First-principles data

hexagonal KLiBeH4 (space group P6_3) by hybrid DFT (HSE06) => computed minimum vertical gap between the valence and conduction bands 6.53 eV
orthorhombic Cr2Se2BrCl (space group Pmm2) by hybrid DFT (HSE06) => computed minimum vertical gap between the valence and conduction bands 1.13 eV
tetragonal Th2Ge (space group I4/mcm) by isotropic Eliashberg theory in PBEsol => superconducting T_c within the isotropic approximation to Eliashberg theory 0.0 K
CdP2 (space group Pna21) by DFT (r2SCAN) => E_form -0.20 eV atom⁻¹
trigonal Lu2O2S (space group P-3m1) by hybrid DFT (HSE06) => computed bandgap energy 4.14 eV; vs measured: optical gap = 4.48 eV (at an unstated temperature, by diffuse reflectance, on a powder)
orthorhombic Li2TiO3 (space group Cmc2_1) by r2SCAN, of the electrons alone, at long wavelengths => refractive index (RI) 1.801, linear birefringence 0.030
skutterudite IrP3 by DFT (r2SCAN) => E_form -0.75 eV atom⁻¹
orthorhombic SrTeO3 (space group Ama2) by BEEF-vdW => computed bandgap energy 2.06 eV
orthorhombic Ca3B2N4 (space group Cmce) by DFT (r2SCAN) => E_form -1.36 eV atom⁻¹; vs measured: Ca3B2N4 (phase not stated): formation enthalpy = -1062.1 kJ/mol (298 K, oxide melt solution calorimetry)
monoclinic Cs2Nb2OSe5 (space group P2_1) by DD-r2SCANH with spin-orbit coupling => smallest vertical gap relative to the band gap E_g, both from DD-r2SCANH 0.15 eV
cubic NiAlSi (space group F-43m) by DFT (r2SCAN) => mass density 4.59 g cm⁻³, cohesive energy per atom 4.83 eV atom⁻¹, N(E_F) 0.33 per eV per atom
Ba3SrN2F2 (space group Cm) by DFT (r2SCAN) => ion-clamped dielectric constant (r²SCAN) 4.86
tetragonal RbMg2As2H (space group I4mm) by DFT (r2SCAN) => mass density 3.27 g cm⁻³, energy above the lowest-energy combination of other phases 12 meV/atom
orthorhombic Na2RuONBr5 (space group Pmn2_1) by r2SCAN+rVV10 => net magnetic moment μ 0.00 μ_B/atom
trigonal YAuSiH (space group P-3m1) by phonons alone in PBEsol, at 300 K => electron mean free path λ (300 K) 7.2 nm
orthorhombic YRu2B2 (space group Fddd) by DFT-PBEsol => average linear CTE at 300 K from full quasi-harmonic PBEsol calculations 5.0 ×10⁻⁶ K⁻¹, magnitude ratio of negative to positive mode contributions to the CTE at 300 K (PBEsol) 4 %